DFT results

When ZnO (P63mc) is measured, the volume is 11.80 Å³/atom (diffraction). We ran SevenNet-l3i5 (machine-learned potential) on rock-salt ZnO in Fm-3m and found that its cell volume per atom is 10 Å³ per atom.